{"formula": "La4Sb3", "sg": "I-43d", "xc": "GGA-PBEsol", "calculated band gap [eV]": 0.00, "measured": "band gap 0 eV (anti-Th3P4 type, a metal, no gap)"}
{"formula": "BiIrO4", "sg": "P2_1/c", "xc": "r2SCANh", "calculated band gap [eV]": 0.34}
{"formula": "Lu16O64SbV15", "sg": "I-4m2", "xc": "HSE", "calculated band gap [eV]": 4.56}
{"formula": "Ca2CdSbP", "sg": "Cmc21", "xc": "HSE", "calculated band gap [eV]": 1.03}
{"formula": "As4BeGe2Zn", "sg": "I-42m", "case": "start: HSE06", "xc": "GW (G0W0 from HSE06)", "calculated band gap [eV]": 0.74}
{"formula": "O4Rh2Zn spinel", "xc": "HSE", "calculated band gap [eV]": 2.90, "measured": "band gap 2.2 eV (spinel, approximate)"}
{"formula": "GeNaTe2", "sg": "P-1", "xc": "HSE", "calculated band gap [eV]": 1.22}
{"formula": "GaS6Y3", "sg": "Cmc2_1", "xc": "r²SCAN", "calculated band gap [eV]": 2.50, "measured": "band gap 2.88 eV (powder, optical absorption edge)"}
{"formula": "YAlSe3", "sg": "Cmc21", "xc": "G0W0 with spin-orbit coupling", "calculated band gap [eV]": 3.25}
{"formula": "Au2Si2Th", "sg": "I4/mmm", "xc": "r²SCAN", "calculated band gap [eV]": 0.00}
{"formula": "MgHgTe2", "sg": "R3m", "xc": "HSE", "calculated band gap [eV]": 0.99}
{"formula": "Cs7NaPd4I24", "sg": "Cm", "xc": "HSEsol", "calculated band gap [eV]": 1.36}